{"formula": "CdZn4SeTe4", "sg": "Cm, monoclinic", "xc": "HSE", "computed largest gap near E_F [eV]": 1.901, "computed gap between the highest occupied and lowest unoccupied levels [eV]": 1.901}
{"formula": "caesium auride oxide", "sg": "P63/mmc, hexagonal", "case": "S atom occupying an O lattice site (S_O), 1 out of 6", "xc": "r²SCAN50", "computed largest gap near E_F [eV]": 4.777, "computed gap between the highest occupied and lowest unoccupied levels [eV]": 4.777}
{"formula": "M-type lutetium orthotantalate", "sg": "C2/c, monoclinic", "case": "P atom occupying an O lattice site (P_O) (3-fold site), 1 out of 16", "xc": "HSE", "computed largest gap near E_F [eV]": 1.524, "computed gap between the highest occupied and lowest unoccupied levels [eV]": 1.524, "net spin magnetisation per cell [Bohr magnetons]": 1, "maximum site-projected spin moment [Bohr magnetons]": 0.448}
{"formula": "InGa4Te7", "sg": "Pmn21", "case": "Cd substituting for Ga (site 2 of 2), 1 in 8", "xc": "HISS", "remark": "doubtful", "computed largest gap near E_F [eV]": 0.604}
{"formula": "HfPt2SSe5", "sg": "P3m1, trigonal", "xc": "HSEsol", "computed largest gap near E_F [eV]": 0.481, "computed gap between the highest occupied and lowest unoccupied levels [eV]": 0.481}
{"formula": "Ti3SiO8", "sg": "Cm, monoclinic", "case": "neutral O-site vacancy (V_O) (site 3 of 8), 36 atoms/cell", "xc": "r²SCAN", "computed largest gap near E_F [eV]": 2.924, "computed gap between the highest occupied and lowest unoccupied levels [eV]": 0.139}
{"formula": "HAlSO5", "sg": "C2/c", "case": "Pb substituting for Al, 1 in 4", "xc": "HSE", "computed largest gap near E_F [eV]": 4.416, "computed gap between the highest occupied and lowest unoccupied levels [eV]": 1.343, "net spin magnetisation per cell [Bohr magnetons]": 1, "maximum site-projected spin moment [Bohr magnetons]": 0.237}
{"formula": "Sr2GeS4", "sg": "P21/m, monoclinic", "case": "Ca atom occupying a Sr lattice site (Ca_Sr) (site 2 of 2), 1 out of 8", "xc": "SCAN0", "computed largest gap near E_F [eV]": 4.250, "computed gap between the highest occupied and lowest unoccupied levels [eV]": 4.250}
{"formula": "SrCuCrS3", "sg": "P21/m", "case": "F substituting for S (next to 3 Cr), 16.7% F", "xc": "HSE", "computed largest gap near E_F [eV]": 0.913, "computed gap between the highest occupied and lowest unoccupied levels [eV]": 0.913, "net spin magnetisation per cell [Bohr magnetons]": 7, "maximum site-projected spin moment [Bohr magnetons]": 3.483}
{"formula": "Sn2OF5", "sg": "C2/m", "case": "Cl substituting for O, 1 in 4", "xc": "DFT-LDA", "computed largest gap near E_F [eV]": 1.672, "computed gap between the highest occupied and lowest unoccupied levels [eV]": 0.000}
{"formula": "Nb3Ni5Sb5", "sg": "C2", "xc": "DD-r²SCANH", "computed largest gap near E_F [eV]": 0.691, "computed gap between the highest occupied and lowest unoccupied levels [eV]": 0.691}
{"formula": "FrScSe2", "sg": "P63/mmc, hexagonal", "case": "Ra atom occupying a Fr lattice site (Ra_Fr), 1 out of 8", "xc": "HSE", "computed largest gap near E_F [eV]": 2.078, "computed gap between the highest occupied and lowest unoccupied levels [eV]": 0.000}
{"formula": "Ruddlesden–Popper K2SrTa2O7", "case": "F atom occupying an O lattice site (F_O) (site 1 of 3), 1 out of 14", "xc": "HSE", "computed largest gap near E_F [eV]": 3.735, "computed gap between the highest occupied and lowest unoccupied levels [eV]": 0.000, "lab value": "undoped K2SrTa2O7 (I4/mmm): band gap 3.8 eV (powder, diffuse reflectance)"}
{"formula": "WSi2O6", "sg": "C2/c, monoclinic", "case": "Mo atom occupying a W lattice site (Mo_W), 1 out of 4", "xc": "r²SCAN", "computed largest gap near E_F [eV]": 1.717, "computed gap between the highest occupied and lowest unoccupied levels [eV]": 0.431}
{"formula": "GaAlS3", "sg": "R32, rhombohedral", "xc": "vdW-DF3-opt1", "computed largest gap near E_F [eV]": 1.273, "computed gap between the highest occupied and lowest unoccupied levels [eV]": 1.273}
{"formula": "Na2PbMnCl6", "sg": "R3, rhombohedral", "xc": "GGA-PBEsol", "computed largest gap near E_F [eV]": 1.942, "computed gap between the highest occupied and lowest unoccupied levels [eV]": 1.942}